Simulation summary

According to PBE+D3, AlB₃N₄ (No. 160) (at 4.5 GPa) has a CBM effective mass of 0.46 m0. In experiments on unstrained CdTe (F-43m), the band gap is 1.5 eV (bulk). According to PBE, zinc-blende CdTe (F-43m) (on the lattice of HgTe) has a calculated band gap of 0.5 eV. According to PBEsol, VMnAg5 (Cm) (+3.38% shear strain between [010] and [001]) (remark: not the ground state) has a nearest-neighbor distance averaged over all atoms of 2.759 angstrom, a smallest first-neighbour distance of vanadium of 2.755 angstrom and a largest V–ligand distance in the first coordination shell of 2.910 angstrom. According to r2SCAN, Cu2ZnHfSe4 (I-42m) has a volume of 23 Å3/atom. According to GW (G0W0@PBEsol), Ga₂AlP₃ (No. 156) has a calculated band gap of 2.2 eV. At the PBEsol level, SnPb4CGe4 (R3m) shows a formation energy of 0.6 eV/atom. As measured, Mn3InC (Pm-3m) has a = 3.997 Å (room-temperature powder XRD). At the PBEsol level, Mn₃InC (No. 221) (no spin) shows a cell parameter a of 3.840 angstrom, a volumetric mass density of 8.556 g/cc and a nearest-neighbor distance averaged over all atoms of 2.079 angstrom. At the PBE level, Ge2N2O (Cmc21) (+1% biaxial strain in the (001) plane, other dimensions held) shows a calculated smallest direct gap of 2.779 eV. According to PBEsol, Si5GeN8 (Pm) (+0.75% uniaxial strain along [100]) has a volume of 11 Å3/atom. According to PBE, NbMo3N4 (P-6m2) (+0.5% biaxial strain in the (0001) plane) has a (0001) out-of-plane strain of -0.263 %. At the revTPSS level, Mn₂P (No. 189) (spins ferromagnetic) (remark: doubtful: the average over energy may be far from the value at the Fermi level itself, and can even change the other way) shows a N(E) within ~0.2 eV of EF of 0.804 states/eV per atom. At the r2SCAN+rVV10 level, ordered W₀.₅Mo₀.₅O₂ (No. 187) shows a calculated smallest direct gap of 1.470 eV. At the MACE-MPA-0+D3(BJ) (machine-learned potential) level, ordered Si₀.₅Sn₀.₅ (No. 8) (+1% biaxial strain in the (001) plane) shows an E(ε) − E(0) of 1.396 meV per atom and a mean biaxial stress (tension positive) of 0.833 GPa. At the PBEsol level, Pd₈In₃Sn (No. 187) shows a N(E) within ~0.4 eV of EF of 0.395 states/eV per atom. According to r2SCAN, ordered Mg₀.₅Hg₀.₅Se (No. 115) has a calculated smallest direct gap of 1.021 eV. At the HSE06@PBE level, ordered CdTe₀.₅Se₀.₅ (No. 115) (-1.2% biaxial strain in the (110) plane) shows a calculated smallest direct gap of 1.132 eV. At the PBE level, ordered LaGa₀.₅Al₀.₅O₃ (No. 87) shows a calculated band gap of 3.6 eV. According to SevenNet-l3i5 (machine-learned potential), Pb₂MgS₂Se (No. 164) (+3% biaxial strain in the (0001) plane, other dimensions held) has an E(ε) − E(0) of 16.07 meV per atom and a mean biaxial stress (tension positive) of 3.248 GPa. According to MACE-MPA-0 (machine-learned potential), NbCr₂Si₆ (No. 21) has a G_Hill of 143.0 GPa, a Hill-averaged Young's modulus of 349.2 GPa, a VRH Poisson's ratio of 0.221, a longitudinal sound velocity vl (polycrystalline) of 8.759 km s⁻¹, an isotropic aggregate VS of 5.241 km s⁻¹ and a Debye temperature derived from elastic moduli of 735.3 K. At the PBE level, Ge₇C (No. 156) shows a volume of 21 Å3/atom. At the PBE level, YSc₂AlN₄ (No. 119) (+1.5% uniaxial strain along [100]) shows a calculated band gap of 0.4 eV. According to PET-MAD-S 1.6 (machine-learned potential), ordered AlAs₀.₅Sb₀.₅ (No. 160) has a bulk modulus K of 58 GPa. At the r2SCAN level, Cr₄GeS₈ (No. 216) (remark: doubtful: the run may have ended in a false, metastable or unconverged electronic or spin state) shows a directionally averaged hole effective mass (harmonic mean) of 4.900 m0. At the r2SCAN level, InAlNSb (No. 160) (remark: doubtful) shows a mean Fermi speed of 5.216 10⁵ m/s.